trigonal Co2HfNiSi5 (space group P3m1) / optB86b-vdW / density of states within about 0.4 eV of the Fermi level: 0.385 states/eV per atom
hexagonal Co3Si2Zr (space group P6/mmm), neutral Co vacancy, 36-atom cell / DFT-r2SCAN / mean outward shift of the defect site's first shell of neighbours: -0.032 Å / largest shift of a host atom: 0.087 Å
orthorhombic AlAuCaSr (010) surface (space group Amm2), 8.7 Å film / WC (remark: doubtful: it includes the strain energy of another functional's geometry) / surface energy: 0.67 J/m2
hexagonal GeNbRu (space group P-6m2), neutral Ru vacancy, 36-atom cell / optB88-vdW / density of states within about 0.4 eV of the Fermi level: 0.619 states/eV per atom
Mg2Zn3S5 (space group I-4m2), (100) surface, 3.9 Å film / DFT-r2SCAN / surface energy: 0.49 J/m2
PbSn2HgTe4 (space group P2/m), In substituting for Sn (site 2 of 2), 25% In / DFT-r2SCAN / lattice constant a: 7.718 Å / lattice constant b: 4.457 Å / lattice constant c: 7.804 Å / mean distance from the doped site to its 6 nearest neighbours: 3.091 Å / change in volume per atom: -1.042 %
tetragonal CdCs2MgSb2 (space group P-4m2) / DFT-PBEsol / theoretical band gap: 0.15 eV
monoclinic Fe2N3S (space group Pm) / DFT-HSE06 (remark: doubtful: it relaxed to a cell whose proportions differ from the given one's by over 8%) / density of states within about 0.4 eV of the Fermi level: 0.196 states/eV per atom / spin polarisation near the Fermi level: 22.99 % / largest spin moment on one atom: 1.055 μB
SrGa2S4 (space group I422) / DFT-HSE06 / electron effective mass: 0.42 m_e
hexagonal Ca2IrMg3 (space group P6_3/mmc) / DFT-PBEsol / lowest optical phonon at the zone centre (negative if imaginary): 40.34 cm⁻¹
hexagonal LaPdPt4 (space group P6/mmm) / DFT-PBEsol / density of states within about 0.4 eV of the Fermi level: 0.671 states/eV per atom / shear modulus (Hill average): 81.29 GPa / Young's modulus (Hill average): 214.0 GPa / elastic constant C11: 293.3 GPa / elastic constant C12: 144.0 GPa / elastic constant C13: 129.8 GPa
hexagonal Al3LaNi2 (space group P6/mmm), substitutional Sr on the La site, 1 in 9 / DFT (LDA) (remark: doubtful: it includes the strain energy of another functional's geometry) / substitution energy: 1.08 eV
Ca2Pd3Zn (space group R-3m), Zr substituting for Ca, 1 in 8 / DFT (LDA) / density of states within about 0.4 eV of the Fermi level: 0.450 states/eV per atom
trigonal IScTe (space group P3m1), neutral Te vacancy, 27-atom cell, from the pure elements / rVV10 / formation energy: 3.30 eV
Ba4Cu8Te3Se5 (space group Pm) / MACE-MPA-0 (machine-learned potential) / shear modulus (Hill average): 20.93 GPa / Young's modulus (Hill average): 54.98 GPa / highest zone-centre vibration of the computed cell: 178.7 cm⁻¹ / energy of mixing from BaCu2Te2 and BaCu2Se2 in the Pnma structure: 14.06 meV/atom / Poisson's ratio (Hill average): 0.313 / longitudinal speed of sound in a polycrystal: 3.489 km/s
tetragonal AgAu9Mn2 (space group P4/mmm), neutral Mn vacancy, 24-atom cell / DFT-r2SCAN (remark: not the ground state) / density of states within about 0.4 eV of the Fermi level: 0.339 states/eV per atom / spin polarisation near the Fermi level: -13.92 % / net spin moment of the cell: 14.29 μB / largest spin moment on one atom: 4.527 μB
triclinic AuCs2CuSSe (space group P1) / vdW-DF-cx / theoretical band gap: 1.70 eV
monoclinic C6Hf3Sc2Y (space group C2/m) / DFT-HSE06 / theoretical band gap: 0.00 eV
hexagonal N2PbTi4Zn (space group P-6m2), substitutional O on the N site, 25% O / r2SCAN+rVV10 / lattice constant a: 3.094 Å / lattice constant c: 13.42 Å / mean distance from the doped site to its 6 nearest neighbours: 2.105 Å / change in volume per atom: 0.116 %
zinc-blende ZnS / PET-OMAD-S (machine-learned potential) / longitudinal speed of sound in a polycrystal: 5.342 km/s / transverse speed of sound in a polycrystal: 2.812 km/s / elastic Debye temperature: 349.5 K [experimental value: longitudinal speed of sound = 5.38 km/s (sphalerite, isotropic polycrystal average), transverse speed of sound = 2.776 km/s (295 K, Voigt-Reuss-Hill average of measured elastic constants), Debye temperature = 339 K (calorimetric, low-temperature heat capacity)]
MgFeRhPt (space group F-43m), (110) surface, 6.4 Å film / DFT-PBEsol / work function: 4.55 eV
monoclinic Al4C4SiV7 (space group C2/m), close pair / DFT-HSE06 / density of states within about 0.4 eV of the Fermi level: 0.378 states/eV per atom
tetragonal Ge8Si5Sn3 (space group I-4), substitutional In on the Si site (site 2 of 3), 1 in 10 / DFT-r2SCAN / lattice constant a: 5.766 Å / lattice constant c: 23.32 Å / mean distance from the doped site to its 4 nearest neighbours: 2.605 Å / change in volume per atom: 1.942 %
monoclinic Ge3Mo5Si3Ti5 (space group Cm), neutral Mo-on-Ti antisite defect (next to 3 Ge, 1 Mo and 2 Si), 32-atom cell / DFT-r2SCAN / mean outward shift of the defect site's first shell of neighbours: 0.003 Å / largest shift of a host atom: 0.029 Å
monoclinic CdInIrSr2 (space group Cm) / DFT-r2SCAN / density of states within about 0.4 eV of the Fermi level: 0.594 states/eV per atom / energy of mixing from Sr2IrCd2 and Sr2IrIn2 in the C2/m structure: 6.387 meV/atom
orthorhombic AsBi3Sc4 (space group Cmmm), neutral Bi vacancy (site 2 of 2), 32-atom cell / DFT-PBEsol / density of states within about 0.4 eV of the Fermi level: 0.362 states/eV per atom
orthorhombic Co4Ge2Hf3Si2 (space group Immm) / DFT-HSE06 / density of states within about 0.4 eV of the Fermi level: 0.359 states/eV per atom
orthorhombic Cu2Zn3 (010) surface (space group Fdd2), 9.2 Å film / DFT-r2SCAN / theoretical band gap: 0.00 eV
Ni2AgCuIn2 (space group P3m1), (11-20) surface, 8.7 Å film / DFT (LDA) / work function: 4.52 eV
CrTaC2 (space group P4/mmm), (110) surface, 10.8 Å film / v2-sregTM / magnetic moment: 0.54 μB/atom
trigonal Cd3HgS2Te2 (11-20) surface (space group P3m1), 10.9 Å film / DFT-HSE06 / electron affinity: 3.94 eV
Hf3TiBi4 (space group Pmmn), neutral Bi-on-Ti antisite, 32-atom cell, from the pure elements / MACE-MPA-0 (machine-learned potential) (remark: doubtful: it includes the strain energy of another functional's geometry) / formation energy: 1.43 eV